First-principles data

Within SevenNet-0+D3(BJ) (machine-learned potential), ordered Mg0.25Cd0.25Zn0.5O (No. 156) is found to have a Hill-averaged shear modulus G_H of 29.26 GPa, a Hill-averaged Young's modulus of 81.14 GPa, a second-order elastic constant C11 of 158.7 GPa, a second-order elastic constant C12 of 96.79 GPa, a second-order elastic constant C13 of 93.80 GPa and a second-order elastic constant C33 of 191.1 GPa. Within DFT (LDA), AuInCl4 (gold indium chloride) (No. 12) is found to have a calculated VBM–CBM gap of 0.82 eV. NbW3O8 (niobium tungsten oxide) (No. 21) was studied in DFT-PBE, where its DOS near E_F (about ±0.4 eV) equals 0.264 states/eV per atom. Ge2Au2Te5 (No. 156) was studied in vdW-DF2, where its calculated VBM–CBM gap equals 0.00 eV. Within hybrid DFT (HSE06), a 2D sheet of ScTeCl is found to have a calculated VBM–CBM gap of 2.98 eV. YFeO3 (P63/mmc) (+4.5% biaxial strain in the (0001) plane, other dimensions held) was studied in DFT (r2SCAN) (remark: not the ground state), where its magnetic moment equals 1.00 μB per atom. A 2D sheet of platinum(IV) selenide (PtSe2) was studied in DFT-PBEsol, where its E_vac − E_CBM equals 4.34 eV. A 2D sheet of SnPtSe4 (tin platinum selenide) (cell parameters taken from SnPtS4) was studied in hybrid DFT (HSE06), where its calculated smallest valence-to-conduction band gap at the same k-point equals 1.786 eV. Within PBE+D3(BJ), MoReS4 (R3m) (at 3 GPa) is found to have a lattice constant a of 3.115 angstrom, a lattice parameter c of 34.77 angstrom, a theoretical density of 6.999 g/cc, a mean nearest-neighbor separation of 2.389 angstrom, a shortest center-to-vertex distance in the S coordination polyhedron of 2.382 angstrom and a longest S–X distance (X = first-shell neighbor) of 2.404 angstrom. PdNiGe (P3m1) (+1.6% biaxial strain in the (0001) plane) was studied in DFT-PBE, where its DOS near E_F (about ±0.2 eV) equals 0.569 states/eV per atom, its E_strained − E_unstrained equals 3.172 meV per atom and its mean biaxial stress (tension positive) equals 2.009 GPa. Within GFN1-xTB (tight binding), SnGe (P3m1) (-2% biaxial strain in the (0001) plane) is found to have a volume per atom of 27.9 A^3/atom. Within DFT-PBE, In4Ga2P3As3 (No. 8) (-1% equibiaxial strain in (001)) is found to have an E_strained − E_unstrained of 1.949 meV per atom and a mean biaxial stress (tension positive) of -1.179 GPa. Within DFT-PBE, ordered Ta0.5Nb0.5WC2 (No. 10) is found to have a ΔH_f of -0.22 eV per atom. Within DFT (r2SCAN), MgS2 (magnesium sulfide) (No. 194) is found to have a static dielectric constant ε_0 of 8.4. Within MACE-MPA-0+D3(BJ) (machine-learned potential), ScGa2AlO6 (scandium gallium aluminum oxide) (No. 146) is found to have a second-order elastic constant C44 of 86.21 GPa, a Poisson's ratio (Voigt–Reuss–Hill average) of 0.300, a longitudinal sound velocity v_l (polycrystalline) of 7.900 km/s, a v_t (polycrystal) of 4.224 km/s and a θ_D from elastic constants of 654.3 K. Within DFT (r2SCAN), CrNiSe2 (chromium nickel selenide) (No. 164) (at p = 7.5 GPa) is found to have a magnetic moment of 0.50 μB per atom. B20 MnSi (P213) (-0.5% biaxial strain in the (001) plane) was studied in DFT-PBEsol, where its theoretical density equals 6.213 g/cc, its mean nearest-neighbor separation equals 2.255 angstrom, its shortest center-to-vertex distance in the Si coordination polyhedron equals 2.255 angstrom, its longest Si–X distance (X = first-shell neighbor) equals 2.767 angstrom and its (001) out-of-plane strain equals 0.323 %. Measurements on unstrained MnSi (P213) find a density of 5.9 g/cm³ (288 K). Within DFT-PBEsol, Sc2Ni2SnTe (scandium nickel tin telluride) (No. 160) is found to have a ΔH_f of -0.85 eV per atom. Within DFT-PBEsol, Al2PAs (R3m) (+2.4% shear strain between [0001] and [1-100]) (remark: without LO-TO splitting) is found to have a maximum zone-center phonon frequency (no LO-TO splitting) of 416 cm⁻¹. ordered W0.75Mo0.25O3 (No. 38) (uniaxial [100] strain of -2%) was studied in HSE06@PBE, where its calculated VBM–CBM gap equals 1.98 eV. ordered In1.5Al0.5NSb (No. 25) (uniaxial [010] strain of -1.6%) was studied in DFT-PBEsol, where its volume per atom equals 21.9 A^3/atom. AlB3N3P (No. 44) (at p = 6 GPa) was studied in DFT (r2SCAN), where its calculated VBM–CBM gap equals 1.22 eV. Within DFT (r2SCAN), R8 elemental silicon (No. 148) is found to have a volume per atom of 18.2 A^3/atom. As measured, Si (Fd-3m) has a volume of 20.02 Å³/atom (300 K, diffraction). Within PBE0@PBE, a 2D sheet of WSSe (+0.8% in-plane biaxial strain) (remark: doubtful) is found to have an E_vac − E_CBM of 3.49 eV.